DFT results

Zr4NiIr in #97 by DFT (r2SCAN) → V/N 19.2 Å^3/atom
tetragonal Zr2Cu, (110) slab by DFT (r2SCAN) → *OH adsorption energy ΔE from r2SCAN -2.54 eV
ordered In0.25Al0.75Sb in #215, vanadium-for-indium substitution by r2SCAN+rVV10, against HSE06's band edges → acceptor energy level E_A measured from the top of the valence band 1.00 eV, deepest defect transition level, from the nearer of the VBM and CBM 0.51 eV
Y4Al2O9 in P21/c by r2SCAN+rVV10 → V/N 13.5 Å^3/atom; vs expt.: volume 13.60 Å³/atom (293 K, diffraction)